Calculated properties

| crystal | symmetry | case | experimental value | functional | remark | result |
|---|---|---|---|---|---|---|
| neodymium(III) nitride(110) slab | Fm-3m | 8.8 Å thick layer | - | DFT-LDA | - | density of states within about 0.2 eV of the Fermi energy 5.092 states/eV per atom; spin polarization near E_F 99.03 %; maximum spin magnetic moment on a single atom 3.110 μ_B |
| CrMoNbTa | F-43m | substitutional Ag impurity at the Mo site, substituted fraction x = 1/8 | - | r2SCAN meta-GGA | doubtful | substitutional energy 1.5 eV |
| HfS9SeSn4 | - | freestanding sheet | - | optB88-vdW | - | CBM depth below vacuum 5.8 eV |
| AgCu2 | Fd-3m | neutral Cu on the Ag site, calculated in a cell of 48 atoms | - | r2SCAN meta-GGA | - | mean radial shift ⟨Δr⟩ of the defect's first neighbours (negative if inward) -0.030 Å; maximum host-atom displacement 0.041 Å |
| GaIr2Ti8(110) slab | C2/m | 8.2 Å thick layer | - | DFT-LDA | doubtful: it includes the strain energy of another functional's geometry | surface energy per unit area 2.2 J/m² |
| Ruddlesden–Popper Sr3Ti2O7 | I4/mmm | W substituting for Sr (12-fold site), 1 in 12 | undoped Sr3Ti2O7 (I4/mmm): band gap 3.44 eV (powder, 295 K, diffuse reflectance) | r2SCAN+rVV10 | doubtful: the moment doesn't fit the electron count, so bands are partly filled on this k-mesh | theoretical largest eigenvalue gap in the neighborhood of the Fermi level 1.909 eV; theoretical gap between the highest occupied and lowest unoccupied levels 0.000 eV |
| Mg2MnPd3 | P-3m1 | (10-10) surface, 3.8 Å film | - | HSE06 hybrid DFT | not the ground state; doubtful: it includes the strain energy of another functional's geometry | surface energy per unit area 1.3 J/m² |
| B2Ir3(010) slab | Fdd2 | 12.0 Å thick layer | - | r2SCAN meta-GGA | - | work function 5.2 eV |
| ordered Ge0.3Si0.7 | I-4m2 | neutral Si monovacancy (site 4 of 4), calculated in a cell of 50 atoms | - | GFN1-xTB (tight binding) | - | theoretical gap between the highest occupied and lowest unoccupied levels 0.000 eV |
| ordered Ge0.4Si0.6 | I-4m2 | substitutional Sn impurity at the Si site (site 2 of 3), substituted fraction x = 1/18 | - | SCAN+rVV10 | doubtful: it includes the strain energy of another functional's geometry | substitutional energy 0.6 eV |
| CoIr9Ti2 | P4/mmm | substitutional Au impurity at the Ir site (site 1 of 4), substituted fraction x = 1/36 | - | DFT (PBEsol) | not the ground state | substitutional energy 0.8 eV |
| Cl6In2NaSc | R3 | substitutional Cd impurity at the In site (site 2 of 2), substituted fraction x = 1/8 | - | HLE17 | - | theoretical largest eigenvalue gap in the neighborhood of the Fermi level 1.726 eV; theoretical gap between the highest occupied and lowest unoccupied levels 0.989 eV |
| Ga2SSeTe | Cc | Br substituting for Se, 1 in 6 | - | AM05 | - | theoretical largest eigenvalue gap in the neighborhood of the Fermi level 1.043 eV; theoretical gap between the highest occupied and lowest unoccupied levels 0.000 eV |
| mu-Fe6Nb7 | - | - | - | DFT (PBEsol) | - | lowest optical phonon frequency at Γ (imaginary shown as negative) 81.73 cm⁻¹ |
| CaY2Zn2 | P4/mbm | - | - | PET-OMAD-S (machine-learned potential) | - | bulk modulus B_0 46 GPa |
| AlAs4GaSr3 | Cm | - | - | PET-OMat-S (machine-learned potential) | doubtful: the cell and its end members may not have kept one structure | ΔH_mix relative to Sr3Ga2As4 (C2/m) and Sr3Al2As4 (C2/m) 0.526 meV atom⁻¹ |
| F3HLi4 | Pm-3m | neutral F monovacancy, calculated in a cell of 32 atoms | - | PBEsol+D3(BJ) | - | net spin magnetic moment per cell 1 μ_B; maximum spin magnetic moment on a single atom 0.112 μ_B |
| CsNa2Bi | P-3m1 | neutral Bi vacancy, 32-atom cell | - | DFT (PBEsol) | - | density of states within about 0.4 eV of the Fermi energy 0.300 states/eV per atom |
| Hg3SSe2(100) slab | Cmc21 | 12.8 Å thick layer | - | PET-OMat-S+D3(BJ) (machine-learned potential) | - | surface energy per unit area 0.3 J/m² |
| Au4Cu | C2/m | neutral Au on the Cu site, calculated in a cell of 30 atoms | - | r2SCAN+SOC | - | density of states within about 0.4 eV of the Fermi energy 0.279 states/eV per atom |
| B4 magnesium selenide | - | - | MgSe (zinc blende, F-43m): band gap 4.05 eV (300 K) | AM05 | - | theoretical largest eigenvalue gap in the neighborhood of the Fermi level 2.652 eV; theoretical gap between the highest occupied and lowest unoccupied levels 2.652 eV |
| SrCaGe | P4/nmm | (100) surface, 22.0 Å film | - | DFT (PBEsol) | - | ionization potential 2.9 eV |
| Ge3Ni5 | P63/mcm | substitutional Sb impurity at the Ge site, substituted fraction x = 1/12 | - | SOGGA | - | density of states within about 0.4 eV of the Fermi energy 0.437 states/eV per atom |
| Rb2In2As2O | C2/m | N substituting for O, 1 in 4 | - | DFT-LDA | - | theoretical gap between the highest occupied and lowest unoccupied levels 0.000 eV |